Simulation summary

DFT-r2SCAN run on SrIn2 (P6/mmm) finished: elastic constant C33 = 18.92 GPa, elastic constant C44 = 26.42 GPa, Poisson's ratio (Hill average) = 0.231, longitudinal speed of sound in a polycrystal = 3.017 km/s, transverse speed of sound in a polycrystal = 1.784 km/s, elastic Debye temperature = 187.2 K
PET-MAD-S 1.6 (machine-learned potential) run on monoclinic As8B5In3 (Pm) (remark: without LO-TO splitting) finished: top optical phonon = 799 cm⁻¹
PET-OMat-S (machine-learned potential) run on monoclinic CSZr (C2/m), (001) plane strained biaxially by -1% finished: volume = 14.9 Å³ per atom
GW (G0W0 from PBE) run on cubic rubidium niobate finished: computed smallest direct gap = 2.769 eV
DFT-PBEsol run on tetragonal HfPRhSi (P4/nmm) finished: volume = 15.2 Å³ per atom
vdW-DF-cx run on trigonal AuBiFN (P3m1) finished: density of states within about 0.2 eV of the Fermi level = 0.430 states/eV per atom, mean Fermi velocity = 5.759 10⁵ m/s
MACE-MPA-0 (machine-learned potential) run on tetragonal LaNaO6Sn2 (P4/mmm) finished: bulk modulus = 153 GPa
DFT-HSE06 run on orthorhombic GeO6Si2 (C222), at 10 GPa finished: computed smallest direct gap = 6.799 eV
revTPSS run on WRu4Ir (Amm2), -2.4% uniaxial strain along [100] finished: volume = 13.6 Å³ per atom
DFT-r2SCAN run on Bi2RuFeO6 (C2/m), at 3 GPa finished: volume = 12.4 Å³ per atom
MACE-MPA-0 (machine-learned potential) run on tetragonal PdO (P42/mmc) finished: volume = 13.0 Å³ per atom [measured: volume 12.23 Å³/atom (diffraction)]
DFT-r2SCAN run on Mn2FePtNi4 (Pmm2), -1.5% biaxial strain in the (010) plane finished: net moment = 1.63 μB per atom